Simulation summary

compound & symmetry & system & functional & remark & result & experiment \\
\hline
Ti2CN & R-3m & +4.5% uniaxial strain along [1-100], other dimensions held & PBEsol & - & density of states within about 0.2 eV of the Fermi energy 0.354 states/eV per atom; Fermi velocity averaged over the Fermi surface 5.652 10⁵ m/s & - \\
HfTiO4 & P-4m2 & - & GW (G0W0 from PBE) & - & calculated direct band gap 3.925 eV & - \\
beta-MnO2 & P42/mnm & - & LDA & not the ground state & largest single-site spin moment (m_max) 1.626 Bohr magnetons & ordered moment = 2.34 μB (for Mn) \\
hexagonal SiGe & P63mc, #186 & -4.5% (11-20) biaxial strain & GFN1-xTB (tight binding) & - & elastic strain energy 40.13 meV per atom; mean in-plane normal stress in the tension-positive convention -5.739 GPa & - \\
trigonal In3AgNi & P3m1, #156 & - & LAK & - & density of states within about 0.2 eV of the Fermi energy 0.236 states/eV per atom & - \\
orthorhombic Co3Rh & Pmm2, #25 & - & MACE-MPA-0 (machine-learned potential) & - & G_VRH 97.49 GPa; VRH-averaged elastic modulus E 253.2 GPa; ν_VRH 0.299; aggregate compressional wave velocity VP 5.903 km/s; transverse acoustic velocity vT in polycrystalline form 3.163 km/s; Debye temperature ΘD from the average sound velocity 460.4 K & - \\
InGa3O6 & Cm & - & r²SCAN & - & calculated direct band gap 2.319 eV & In0.5Ga1.5O3 (alloy, monoclinic beta-Ga2O3 type (dominant), C2/m): band gap = 4.55 eV (film) \\
monoclinic Ti3ZrO8 & C2/m, #12 & at a pressure of 12 GPa & r²SCANh & - & calculated direct band gap 3.635 eV & - \\